Compound	Symmetry	Case	Theory	Remark	Result	measured
TaHf2S3Se3	#156	-1.2% biaxial strain in the (0001) plane	PBE+rVV10L	-	density of states within about 0.2 eV of the Fermi level 0.288 states/eV per atom	-
Co-Pt-Ni-Al compound CoPt2NiAl4	#38	+1.5% biaxial strain in the (001) plane	r2SCAN meta-GGA	-	density of states within about 0.2 eV of the Fermi level 0.465 states/eV per atom; energy relative to the unstrained cell 5.526 meV/atom; mean in-plane stress, positive in tension 4.211 GPa	-
Mg3CuO4	Pm-3m	+0.5% biaxial strain in the (001) plane	DFT-LDA	-	density of states within about 0.2 eV of the Fermi level 0.171 states/eV per atom	-
Nb2CN	Pmc21	at 4.5 GPa	optB88-vdW	-	density of states within about 0.2 eV of the Fermi level 0.640 states/eV per atom	-
molybdenum cobalt silicide MoCoSi4	#166	-	r2SCAN meta-GGA	-	density of states within about 0.2 eV of the Fermi level 0.366 states/eV per atom	-
nickel diantimonide	#58	+1.6% biaxial strain in the (010) plane, other dimensions held	r²SCAN+rVV10	-	density of states within about 0.2 eV of the Fermi level 0.396 states/eV per atom	-
Ni-Cu-Sn compound Ni3Cu3Sn2	#6	+0.75% uniaxial strain along [001]	RPBE	-	density of states within about 0.2 eV of the Fermi level 0.514 states/eV per atom	-
platinum molybdenum telluride PtMoTe4	#10	-	rSCAN	-	density of states within about 0.2 eV of the Fermi level 0.606 states/eV per atom	-
molybdenum tungsten nitride MoWN2	#187	+0.8% biaxial strain in the (10-10) plane	r2SCAN meta-GGA	-	density of states within about 0.2 eV of the Fermi level 0.531 states/eV per atom	-
iron platinum	#187	-	DFT (PBEsol)	-	density of states within about 0.2 eV of the Fermi level 0.766 states/eV per atom; mean Fermi velocity 4.075 10⁵ m/s; spin polarisation near the Fermi level -48.44 %; largest spin moment on one atom 2.807 μB	FePt (P4/mmm): ordered moment 2.8 μB (for Fe)
Mn-Fe-Pt-Ni compound MnFePtNi5	#123	-0.5% biaxial strain in the (100) plane	DFT (PBEsol)	-	density of states within about 0.2 eV of the Fermi level 0.809 states/eV per atom; spin polarisation near the Fermi level -27.88 %; largest spin moment on one atom 3.163 μB; energy relative to the unstrained cell 0.617 meV/atom; mean in-plane stress, positive in tension -1.451 GPa	-
titanium zirconium germanide TiZrGe2	#65	at 5 GPa	DFT (PBE)	-	density of states within about 0.2 eV of the Fermi level 0.504 states/eV per atom	-
MnP-type nickel monosilicide	#62	+1.6% biaxial strain in the (001) plane	DFT-LDA	-	density of states within about 0.2 eV of the Fermi level 0.255 states/eV per atom	-
WSiC2	#156	-	DFT (PBEsol)	-	density of states within about 0.2 eV of the Fermi level 0.346 states/eV per atom	-
phosphorus	#64	at 2 GPa	PBE+D3(BJ)	-	density of states within about 0.2 eV of the Fermi level 0.110 states/eV per atom	-
bcc silver	-	-	r2SCAN meta-GGA	-	density of states within about 0.2 eV of the Fermi level 0.266 states/eV per atom; mean Fermi velocity 14.46 10⁵ m/s	-
tungsten chromium oxide WCrO6	#123	-	r2SCAN meta-GGA	-	density of states within about 0.2 eV of the Fermi level 0.372 states/eV per atom	-
Heusler MnFe2Al	Fm-3m	-	AM05	doubtful	density of states within about 0.2 eV of the Fermi level 0.546 states/eV per atom; spin polarisation near the Fermi level 84.12 %	-
La-Al compound LaAl4	#139	-	r²SCAN+D3(BJ)	-	density of states within about 0.2 eV of the Fermi level 0.481 states/eV per atom	-
MnFeCo2	Imm2	+2.4% biaxial strain in the (001) plane	DFT-LDA	-	density of states within about 0.2 eV of the Fermi level 0.700 states/eV per atom; mean Fermi velocity 3.419 10⁵ m/s; spin polarisation near the Fermi level -6.80 %; largest spin moment on one atom 3.112 μB	-
TiWSi4	Amm2	-	MS2	-	density of states within about 0.2 eV of the Fermi level 0.547 states/eV per atom	-
Si2CGe	#115	+2% uniaxial strain along [110]	DFT (PBE)	doubtful	density of states within about 0.2 eV of the Fermi level 0.061 states/eV per atom	-
ReSSe	#187	-	DFT-LDA	-	density of states within about 0.2 eV of the Fermi level 0.863 states/eV per atom	-
PbGe2SnTe5	#156	+2% biaxial strain in the (0001) plane	LDA (VWN)	doubtful	density of states within about 0.2 eV of the Fermi level 0.503 states/eV per atom	-